First-principles data

DFT-PBEsol predicts that Ru₂PtPd₂Ni₃ (space group Pmm2, no. 25) (on the lattice of Fe2PtPd2Ni3) has a density of states within about 0.2 eV of the Fermi energy of 1.529 states/eV per atom.

DFT-PBE gives SrAl2TiO6 (space group P-3m1) (on the lattice of SrAl2HfO6) (remark: doubtful) a conduction-band effective mass of 4.45 mₑ.

GLLB-SC predicts that InAl₂P₃ (space group Cmc2₁, no. 36) has a hole eff. mass (directional harmonic avg.) of 0.420 mₑ.

DFT-PBEsol gives In3PAsSb (space group Imm2) (remark: without LO-TO splitting) a highest-frequency Γ mode without LO–TO splitting of 284 cm-1.

DFT-PBEsol predicts that MnZn₃ (space group P4/mmm, no. 123) has a computed bandgap energy of 0.00 eV.

PET-OMat-S (machine-learned potential) gives HfAl (space group P6̄m2, no. 187) (+1% uniaxial strain along [1-100]) a ΔE vs. the undeformed cell of 0.454 meV atom⁻¹ and a longitudinal stress in uniaxial tension (+) or compression (−) of 0.779 GPa.

DFT-PBE predicts that RuCo5 (space group P2/m) (-1% uniaxial strain along [010]) has a magnetic moment of 1.39 μB per atom.

r2SCAN+D3(BJ) gives phosphorus triiodide (PI₃) (space group R3̄, no. 148) (at 8 GPa) (remark: doubtful) a mean distance to the closest neighbouring atom of 2.625 Å, a minimum distance from I to its nearest neighbors of 2.625 Å and a distance from iodine to the furthest atom in its first coordination sphere of 2.625 Å.

revPBE predicts that Hf₄Zr₄C₃N₅ (space group Cm, no. 8) (remark: doubtful: it includes the strain energy of another functional's geometry) has a ΔHf of -1.40 eV atom⁻¹.

DFT-PBEsol gives Ba₃ZrSn₂O₉ (space group P4/mmm, no. 123) (-0.5% uniaxial strain along [001]) a ΔE vs. the undeformed cell of 0.329 meV atom⁻¹ and a longitudinal stress in uniaxial tension (+) or compression (−) of -1.318 GPa.

DFT-r2SCAN gives LiFeNbO₄ (space group Imma, no. 74) (no spin) (remark: doubtful: it includes the strain energy of another functional's geometry) an energy relative to the ferromagnetically initialized state of 815.2 meV per Fe atom.

DFT-PBEsol gives beta-quartz germania a ΔHf of -1.55 eV atom⁻¹. Experiment gives GeO2 (P3121) a formation enthalpy of -550 kJ/mol (298 K, thermochemical tables).

PBE+D3(BJ) gives Ba5Ge3H (space group I4/mcm) a computed bandgap energy of 0.00 eV.

HSE06@PBE predicts that ordered InP₀.₇₅As₀.₂₅ (space group Amm2, no. 38) has a computed minimum direct band gap of 1.017 eV.

DFT-PBEsol predicts that La₂NiSiO₆ (space group P4/mmm, no. 123) has a mass density of 7.107 g/cm3, a mean distance to the closest neighbouring atom of 1.969 Å, a length of lattice vector a of 3.737 Å, a lattice parameter c of 7.707 Å and an average nearest-neighbor distance at the 6-coordinate Si site of 1.817 Å.

DFT (LDA) gives tetragonal rutile tin dioxide (-1% uniaxial strain along [001]) a ΔE vs. the undeformed cell of 1.135 meV atom⁻¹ and a longitudinal stress in uniaxial tension (+) or compression (−) of -3.005 GPa.

GLLB-SC gives a sheet of WSSe (+1% uniaxial strain along a shortest lattice vector) a computed bandgap energy of 2.15 eV.

SevenNet-l3i5+D3(BJ) (machine-learned potential) predicts that BaSnTi2O6 (space group Imm2) has a ΔHf of -2.75 eV atom⁻¹.

DFT-r2SCAN gives HfSn₃Se₈ (space group P4̄m2, no. 115) (remark: doubtful: it includes the strain energy of another functional's geometry) a ΔHf of -0.47 eV atom⁻¹.

GFN1-xTB (tight binding) predicts that InGa₃N₃As (space group Amm2, no. 38) has an atomic volume of 16.1 Å³ per atom.

GFN1-xTB (tight binding) gives Ga5AlN6 (space group R3) an atomic volume of 12.8 Å³ per atom.

DFT-PBEsol predicts that ordered KCl₀.₅Br₀.₅ (space group R3̄m, no. 166) (-0.5% biaxial strain in the (0001) plane) (remark: without LO-TO splitting) has a highest-frequency Γ mode without LO–TO splitting of 150 cm-1.

DFT-PBE gives CuAu-I Al₀.₅Ga₀.₅As a wavenumber of the lowest-lying optical phonon at the Brillouin zone centre (negative if imaginary) of 87.24 cm-1.

mBJ gives Sr3ZrTi2O9 (space group P4/mmm) a computed bandgap energy of 2.79 eV.